Computed values

B1 Cs1 O2 in #167 | r2SCAN | volume: 18.9 Å³/atom; vs measured: volume 18.71 Å³/atom (diffraction)